{"formula": "Cd4HgZnTe6", "sg": "P3m1", "case": "+3% uniaxial strain along [0001]", "xc": "DFT (PBEsol)", "average volume per atom [Å^3/atom]": 34}
{"formula": "Pt3NiSi8", "sg": "Pm-3m", "case": "+1.2% biaxial strain in the (110) plane", "xc": "r2SCAN meta-GGA", "average volume per atom [Å^3/atom]": 15}
{"formula": "Ga4Ir2Sc", "sg": "R-3m", "xc": "optB88-vdW", "remark": "doubtful: it includes the strain energy of another functional's geometry", "formation energy [eV atom⁻¹]": -0.6}
{"formula": "SmKO2", "sg": "R-3m", "case": "+1.5% uniaxial strain along [11-20]", "xc": "DFT (PBEsol)", "electronic density of states near the Fermi level (within about 0.2 eV) [states/eV per atom]": 1.585, "average Fermi velocity [10⁵ m/s]": 0.522, "electron spin polarization in an energy window around E_F [%]": 100, "largest local spin magnetic moment μ_spin [Bohr magnetons]": 5.034, "E(ε) − E(0) [meV per atom]": 1.548, "stress along the uniaxial loading direction (positive for tension) [GPa]": 2.054}
{"formula": "PbCl2-type cadmium(II) fluoride", "case": "+3% biaxial strain in the (010) plane", "xc": "r2SCAN meta-GGA", "E(ε) − E(0) [meV per atom]": 9.426, "mean in-plane normal stress in the tension-positive convention [GPa]": 4.412}
{"formula": "gallium vanadate", "sg": "Cmcm", "xc": "MACE-MPA-0 (machine-learned potential)", "bulk modulus K [GPa]": 87}
{"formula": "ordered Bi2Te1.5S1.5", "sg": "Cm", "xc": "r²SCAN+D3(BJ)", "calculated lowest direct bandgap [eV]": 1.244, "experiment": "Bi2Te1.5S1.5 (alloy, R-3m): band gap = 0.2 eV (ARPES at 10-80 K)"}
{"formula": "BaCo3O4", "sg": "Cmmm", "xc": "r2SCAN meta-GGA", "calculated bandgap energy [eV]": 0.0}
{"formula": "InFeZr2", "sg": "P4/mmm", "xc": "AM05", "electronic density of states near the Fermi level (within about 0.2 eV) [states/eV per atom]": 0.801, "average Fermi velocity [10⁵ m/s]": 2.945, "electron spin polarization in an energy window around E_F [%]": 26.95, "largest local spin magnetic moment μ_spin [Bohr magnetons]": 1.011}
{"formula": "VPrO3", "sg": "Pm-3m", "xc": "PBEsol+U+SOC", "electronic density of states near the Fermi level (within about 0.2 eV) [states/eV per atom]": 0.549, "largest local spin magnetic moment μ_spin [Bohr magnetons]": 0.461, "max. abs. orbital moment on a single atom [Bohr magnetons]": 0.569, "experiment": "VPrO3 (P21/c): ordered moment = 1.62 μB (single crystal, for Pr, 10 K, single-crystal neutron diffraction)"}
{"formula": "Ti3SnS8", "sg": "R-3m", "xc": "HSE06+D3(BJ)", "calculated lowest direct bandgap [eV]": 0.534}
{"formula": "Sn4AgAu15", "sg": "P4/mmm", "xc": "DFT (PBEsol)", "formation energy [eV atom⁻¹]": 0.0}
{"formula": "CuTa", "sg": "P21/m", "xc": "r²SCAN+rVV10", "formation energy [eV atom⁻¹]": 0.1}
{"formula": "HT-PtTiGe", "sg": "Pnma", "case": "-1.5% biaxial strain in the (001) plane", "xc": "BLYP", "remark": "doubtful: the average over energy may be far from the value at the Fermi level itself, and can even change the other way", "electronic density of states near the Fermi level (within about 0.4 eV) [states/eV per atom]": 0.474}
{"formula": "ordered Ge0.5Sn0.5O2", "sg": "C2", "case": "at 5 GPa", "xc": "r2SCAN meta-GGA", "calculated bandgap energy [eV]": 2.0}
{"formula": "Co6BSn2", "sg": "P-62m", "case": "on the lattice of Co6BGe2", "xc": "r2SCAN meta-GGA", "net magnetization [Bohr magnetons per atom]": 0.7}
{"formula": "Sr3Fe2O5", "sg": "Cmmm", "xc": "r2SCAN meta-GGA", "electronic density of states near the Fermi level (within about 0.2 eV) [states/eV per atom]": 0.183, "electron spin polarization in an energy window around E_F [%]": -40.10, "largest local spin magnetic moment μ_spin [Bohr magnetons]": 3.464, "experiment": "Sr3Fe2O5 (Immm): ordered moment = 2.76 μB (for Fe, at 1.4 K, by neutron diffraction, on a powder)"}
{"formula": "Bi3Ca8SbO2", "sg": "Amm2", "xc": "MACE-MPA-0 (machine-learned potential)", "formation energy [eV atom⁻¹]": -1.6}
{"formula": "SbPS2Se2", "sg": "P1", "xc": "DFT-LDA", "directionally averaged hole effective mass (harmonic mean) [m₀]": 1.079}
{"formula": "AgNaBeSiSe4", "sg": "C2", "xc": "HSE12s", "remark": "doubtful: it includes the strain energy of another functional's geometry", "configurational energy relative to the ordered I-4 structure containing 100% unlike pairs [meV per atom]": 36.13}
{"formula": "ZnTi2O4", "sg": "Fd-3m", "case": "+2% biaxial strain in the (111) plane", "xc": "PET-MAD-S 1.6 (machine-learned potential)", "average volume per atom [Å^3/atom]": 11}
{"formula": "Ba4CaTe5", "sg": "R-3m", "case": "+3% biaxial strain in the (0001) plane, other dimensions held", "xc": "HSE06 hybrid DFT", "calculated lowest direct bandgap [eV]": 2.859, "E(ε) − E(0) [meV per atom]": 15.65, "mean in-plane normal stress in the tension-positive convention [GPa]": 1.915}
{"formula": "Al6In4TiHf", "sg": "I-42m", "xc": "v2-sregTM", "electronic density of states near the Fermi level (within about 0.4 eV) [states/eV per atom]": 0.491}
{"formula": "hexagonal iron germanide", "sg": "P6/mmm", "xc": "BEEF-vdW", "electronic density of states near the Fermi level (within about 0.2 eV) [states/eV per atom]": 0.837, "electron spin polarization in an energy window around E_F [%]": -36.23, "largest local spin magnetic moment μ_spin [Bohr magnetons]": 1.493, "experiment": "ordered moment = 1.67 μB (hexagonal, for Fe, 4.2 K)"}
{"formula": "Bi2MnBaO8", "sg": "C2/m", "xc": "HSE06 hybrid DFT", "mass density [g/cm³]": 6.470, "mean nearest-neighbour (NN) spacing [angstrom]": 1.975, "unit-cell parameter a [angstrom]": 8.620, "lattice parameter b [angstrom]": 5.610, "c lattice constant [angstrom]": 7.842, "lattice parameter β (conventional cell) [degrees]": 92.38}
{"formula": "AlGaS2Te", "sg": "P43", "xc": "r²SCAN0", "remark": "doubtful: it includes the strain energy of another functional's geometry", "energy difference ΔE with respect to the Pmm2 ordered configuration [meV per atom]": 0.213}
{"formula": "CdZnMg2O4", "sg": "C2/m", "xc": "r2SCAN meta-GGA", "formation energy [eV atom⁻¹]": -2.2}
{"formula": "TaNi3AlGa", "sg": "Pmmm", "xc": "MACE-MPA-0 (machine-learned potential)", "average volume per atom [Å^3/atom]": 13}
{"formula": "CaEuFe4Si4", "sg": "Cmmm", "case": "-2% biaxial strain in the (010) plane", "xc": "MACE-MPA-0 (machine-learned potential)", "average volume per atom [Å^3/atom]": 15}
{"formula": "ZnRu3Ta8", "sg": "P4/mmm", "xc": "MACE-MPA-0 (machine-learned potential)", "C44 [GPa]": 87.90, "Poisson's ratio (Voigt–Reuss–Hill average)": 0.380}
{"formula": "Ni4Co3RuGe4", "sg": "P3m1", "xc": "mBEEF", "remark": "doubtful: it includes the strain energy of another functional's geometry", "formation energy [eV atom⁻¹]": -0.2}
{"formula": "Co3Mn2Si", "sg": "P-3m1", "xc": "DFT (PBEsol)", "calculated bandgap energy [eV]": 0.0}